Simulation summary

| Crystal | Symmetry | System | Method | Remark | Result | expt. |
|---|---|---|---|---|---|---|
| wolframite-type MnMoO$_{4}$ | - | structure optimized with r2SCAN+U | DFT-HSE06 | on the structure from r²SCAN+U | electronic permittivity 5.53 | - |
| SmCrO$_{3}$ | Pnma | - | PBE0 | - | Debye temperature 558 K | - |
| tetragonal Ru$_{2}$Ge$_{3}$ | - | - | optB88-vdW | - | formation energy -0.3 eV per atom | - |
| Fe2GeO4 | Fd-3m | - | vdW-DF-cx | - | spin moment of Fe 3.40 μB | ordered moment 4.05 μB (for Fe, 1.8 K, neutron powder diffraction) |
| La$_{2}$O$_{2}$Te | I4/mmm | structure from r2SCAN relaxation | PBE0 | - | theoretical band gap 3.5 eV | - |
| ZrB$_{12}$ | Fm$\bar{3}$m | - | rVV10 | - | formation energy -0.2 eV per atom | - |
| MAX-phase Cr$_{2}$AlC | - | - | DFT-r2SCAN | - | formation energy -0.1 eV per atom | - |
| wulfenite (PbMoO$_{4}$) | - | - | r2SCAN0 | - | formation energy -1.9 eV per atom | formation enthalpy -1051.9 kJ/mol (wulfenite, 298.15 K) |
| Ba$_{2}$ZrS$_{4}$ | I4/mmm | - | optB86b-vdW | - | formation energy -2.1 eV per atom | - |
| zinc-blende BeS | - | structure from r2SCAN relaxation | r2SCAN with independent particles and HSE06's gap, where absorption reaches 1 per μm | by direct transitions alone, 2.71 eV above the indirect gap | theoretical optical gap 6.79 eV | band gap 5.5 eV |
| Pd | - | - | DFT-PBE | - | longitudinal speed of sound 4.41 km/s; transverse speed of sound 1.90 km/s; Debye temperature 255 K | longitudinal speed of sound 4.57 km/s (ultrasonic), transverse speed of sound 1900 m/s (fcc), Debye temperature 274 K (bulk value) |
| Ag | - | - | PBE+D3 | - | bulk modulus 112 GPa | bulk modulus 100 GPa (fcc, commercial purity) |